Task: estimate the LDA result for MgZn₂S₃ [Cc].
Answer: atomic volume 19.7 Å3/atom

Q: What does PBE give for ordered ZnS₀.₅Se₀.₅ [P4̄m2] (ε_biax = -0.75% in the (110) plane)?
A: The atomic volume is 21.7 Å3/atom.

Q: What does vdW-DF-cx give for CaH12O6Br2 [P321] (-1% uniaxial strain along [0001])?
A: The atomic volume is 10.1 Å3/atom.
As measured, unstrained CaH12O6Br2 (P321) has a volume of 11.04 Å³/atom (diffraction).

Task: estimate the MACE-MPA-0 (machine-learned potential) result for ReMoO₆ [P4/mmm] (-1% uniaxial deformation along [100]).
Answer: atomic volume 13.8 Å3/atom

Task: estimate the GFN1-xTB (tight binding) result for Al₇PAs₆ [Imm2].
Answer: atomic volume 21.6 Å3/atom

Q: What does r2SCAN give for rock-salt lithium chloride [Fm3̄m]?
A: The atomic volume is 16.5 Å3/atom.
Experimentally, it has a volume of 17.00 Å³/atom (diffraction).

Task: estimate the PBEsol result for LiCo2S2O2 [Cm] (+0.8% biaxial strain in the (001) plane).
Answer: atomic volume 11.8 Å3/atom

Task: estimate the revTPSS result for ZrTaTi₂Si₄ [Pmm2] (P = 3 GPa).
Answer: atomic volume 15.1 Å3/atom

Q: What does PBEsol give for LiGeSi [R3m]?
A: The atomic volume is 18.6 Å3/atom.

Q: What does PBE give for Ti₂NbVO₈ [C2/m] (P = 3 GPa)?
A: The atomic volume is 10.8 Å3/atom.

Q: What does PBE give for WMoN [I41md] (+1% uniaxial strain along [110])?
A: The atomic volume is 12.2 Å3/atom.

Q: What does r2SCAN give for LiNbO3 [C2/c]?
A: The atomic volume is 12.0 Å3/atom.
Measurements on LiNbO3 (R3c) find a volume of 10.62 Å³/atom (293 K, diffraction).

Task: estimate the PW91 result for Nb₂Ta₃Ru₃ [R3̄m] (P = 3 GPa).
Answer: atomic volume 16.7 Å3/atom

Task: estimate the PET-OMat-S (machine-learned potential) result for w-BN [P63mc] (+1.6% biaxial strain in the (10-10) plane).
Answer: atomic volume 6.1 Å3/atom
In the lab, unstrained BN (F-43m) shows a volume of 5.91 Å³/atom (diffraction).

Q: What does PET-OMat-S (machine-learned potential) give for CaAl₂Pb₂ [P3̄m1]?
A: The atomic volume is 28.4 Å3/atom.

Task: estimate the rSCAN result for YSc₂InN₄ [Pmm2].
Answer: atomic volume 12.5 Å3/atom

Q: What does r2SCAN+D3(BJ) give for Mg₂CdSn₅O₈ [Pm] (P = 6 GPa)?
A: The atomic volume is 15.1 Å3/atom.

Q: What does PET-OMAD-S+D3(BJ) (machine-learned potential) give for ordered SnS₁.₅Se₀.₅ [P2/m]?
A: The atomic volume is 21.7 Å3/atom.

Q: What does r2SCAN give for ordered Hf₀.₂₅Zr₀.₂₅Ti₀.₅O₂ [C222] (ε_biax = +2% in the (100) plane)?
A: The atomic volume is 13.0 Å3/atom.

Task: estimate the PBEsol result for Sn₂CSi₅ [Cmm2].
Answer: atomic volume 20.2 Å3/atom

Q: What does LDA give for ordered W₀.₂Mo₀.₈As₀.₈P₀.₂ [Cm]?
A: The atomic volume is 15.5 Å3/atom.

Task: estimate the SevenNet-0 (machine-learned potential) result for YCu [Pm3̄m] (P = 4 GPa).
Answer: atomic volume 20.0 Å3/atom

Q: What does PBEsol give for wurtzite indium(III) nitride [P6₃mc] (ε_biax = +1% in the (0001) plane)?
A: The atomic volume is 15.6 Å3/atom.
When unstrained InN (P63mc) is measured, the volume is 15.39 Å³/atom (diffraction).

Q: What does GFN1-xTB (tight binding) give for ordered InP₀.₅As₀.₂₅Sb₀.₂₅ [P4̄m2]?
A: The atomic volume is 28.7 Å3/atom.

Q: What does PET-OMat-S (machine-learned potential) give for Nb₃AsP₂ [Imm2]?
A: The atomic volume is 16.7 Å3/atom.

Task: estimate the PET-OMat-S (machine-learned potential) result for ordered Zr₀.₅Ti₀.₅Se₂ [I4̄m2].
Answer: atomic volume 25.5 Å3/atom
Experiment gives Zr0.5Ti0.5Se2 (P2/m) a volume of 23.13 Å³/atom (diffraction).

Q: What does PET-OMAD-S (machine-learned potential) give for Ba₃PbNb₂O₉ [P6₃/mmc] (ε_biax = -1% in the (0001) plane)?
A: The atomic volume is 16.3 Å3/atom.

Task: estimate the PBEsol result for Ta2TiVGe4 [P2/m].
Answer: atomic volume 16.9 Å3/atom

Q: What does PBEsol give for Cs₂ThF₆ [P6̄2m]?
A: The atomic volume is 18.9 Å3/atom.

Q: What does SevenNet-l3i5 (machine-learned potential) give for ordered Mg₀.₇₅Cd₀.₁₂₅Zn₀.₁₂₅O [P4/mmm] (+1% uniaxial deformation along [001])?
A: The atomic volume is 10.4 Å3/atom.

Task: estimate the PBEsol result for Ga₂AlN₂As [P3m1] (+1.2% uniaxial deformation along [112̄0]).
Answer: atomic volume 14.2 Å3/atom

Q: What does PBEsol give for ordered Si₀.₅Ge₀.₅ [Imm2] (ε_biax = -1.5% in the (100) plane)?
A: The atomic volume is 21.0 Å3/atom.